LiGeTaO5 [C2/c] was studied in LDA, where its computed maximum bandgap in the neighbourhood of the Fermi energy equals 3.552 eV and its computed occupied-unoccupied gap equals 3.552 eV.
Within HSEsol, AlVC2 [P63mc, no. 186] is found to have a computed maximum bandgap in the neighbourhood of the Fermi energy of 1.192 eV and a computed occupied-unoccupied gap of 1.192 eV.
Within r2SCAN, LaY4N5 [R-3m, no. 166] is found to have a computed maximum bandgap in the neighbourhood of the Fermi energy of 0.537 eV and a computed occupied-unoccupied gap of 0.537 eV.
Within PBEsol0, β-Si3N4 is found to have a computed maximum bandgap in the neighbourhood of the Fermi energy of 6.383 eV and a computed occupied-unoccupied gap of 6.383 eV. As measured, Si3N4 (amorphous) has a band gap of 5.0 eV (approximate value).
A neutral Sc-on-In antisite (site 2 of 2) in ScInN2 [P2/m] (24-atom cell) was studied in HSE06, where its computed maximum bandgap in the neighbourhood of the Fermi energy equals 2.420 eV and its computed occupied-unoccupied gap equals 2.420 eV.
Within RPBE, a Cu substitutional on Cd (Cu_Cd) (site 2 of 2) in MgCd2HgTe4 [Cm, no. 8] (12.5% Cu-doped) is found to have a computed maximum bandgap in the neighbourhood of the Fermi energy of 0.676 eV and a computed occupied-unoccupied gap of 0.000 eV.
A F substitutional on O (F_O) (next to 1 Sn) in Pb2TiSnO6 [I4mm, no. 107] (16.7% F-doped) was studied in HSE06, where its computed maximum bandgap in the neighbourhood of the Fermi energy equals 1.703 eV, its computed occupied-unoccupied gap equals 1.266 eV, its net μ_spin per cell equals 1 Bohr magnetons and its largest local spin magnetic moment μ_spin equals 0.342 Bohr magnetons.
SnGeSe4 [I-4] was studied in PBE, where its computed maximum bandgap in the neighbourhood of the Fermi energy equals 1.403 eV and its computed occupied-unoccupied gap equals 1.403 eV.
Within HSEsol, Mo2S2SeTe [P3m1, no. 156] is found to have a computed maximum bandgap in the neighbourhood of the Fermi energy of 0.764 eV and a computed occupied-unoccupied gap of 0.764 eV.
Within PBE+U, neutral Si on the Ti site (Si_Ti) in TiSi2O6 [C2, no. 5] (36-atom supercell) is found to have a computed maximum bandgap in the neighbourhood of the Fermi energy of 4.268 eV and a computed occupied-unoccupied gap of 4.268 eV.
Zn4Te2SeS [P-42m, no. 111] was studied in revPBE, where its computed maximum bandgap in the neighbourhood of the Fermi energy equals 1.121 eV and its computed occupied-unoccupied gap equals 1.121 eV.
Within PBEsol, CdZn3S2Se2 [Cmm2, no. 35] is found to have a computed maximum bandgap in the neighbourhood of the Fermi energy of 1.222 eV and a computed occupied-unoccupied gap of 1.222 eV.
SiSe2 [Ibam] was studied in HSE06, where its computed maximum bandgap in the neighbourhood of the Fermi energy equals 2.404 eV and its computed occupied-unoccupied gap equals 2.404 eV. As measured, SiSe2 (phase not stated) has a band gap of 2.4 eV.
Within LDA, a neutral Y-site vacancy (V_Y) in LaYAl2O6 [R32, no. 155] (40-atom supercell) is found to have a computed maximum bandgap in the neighbourhood of the Fermi energy of 4.546 eV and a computed occupied-unoccupied gap of 0.000 eV.
A neutral Al-site vacancy (V_Al) (site 3 of 4) in kyanite (Al2SiO5) [P-1, no. 2] (32-atom supercell) was studied in PBE, where its computed maximum bandgap in the neighbourhood of the Fermi energy equals 4.847 eV and its computed occupied-unoccupied gap equals 0.000 eV. In the lab, undoped Al2SiO5 (kyanite, P-1) shows a band gap of 9.4 eV (300 K, normal-incidence specular reflectance).
Within PBE0@PBE, M'-YTaO4 is found to have a computed maximum bandgap in the neighbourhood of the Fermi energy of 6.651 eV and a computed occupied-unoccupied gap of 6.651 eV. In experiments on it, the optical gap is 5.1 eV (at an unstated temperature, from absorption and luminescence, on a powder).